Computed values

[PBE+D3] PbVO3Cl in Pnma: cell volume per atom = 16 Å³/atom
[SCAN] MoPt2-type VPt2 in No. 71: cell volume per atom = 14 Å³/atom [measured: volume 14.39 Å³/atom (diffraction)]
[revPBE] L12 PtCu3: cell volume per atom = 13 Å³/atom
[GGA-PBE] alabandite (manganese sulfide): cell volume per atom = 17 Å³/atom [measured: volume 17.82 Å³/atom (diffraction)]
[r²SCANh] cubic cobalt diselenide: cell volume per atom = 17 Å³/atom [measured: volume 16.76 Å³/atom (diffraction)]
[AM05] skutterudite iridium triantimonide: cell volume per atom = 25 Å³/atom [measured: volume 24.73 Å³/atom (diffraction)]
[PET-OMat (a learned potential that was trained on PBE), at its own relaxed structure and not DFT's] LaIr2 in Fd-3m: cell volume per atom = 19 Å³/atom [measured: volume 18.92 Å³/atom (diffraction)]
[revPBE+D3] α-lithium iodate: cell volume per atom = 13 Å³/atom [measured: volume 13.44 Å³/atom (diffraction)]